First-principles data

crystal; symmetry; method; computed band gap [eV]; experiment
Bi2GeTe4; R3m; r2SCAN+rVV10; 0.5; Bi2GeTe4 (R-3m): band gap 0.2 eV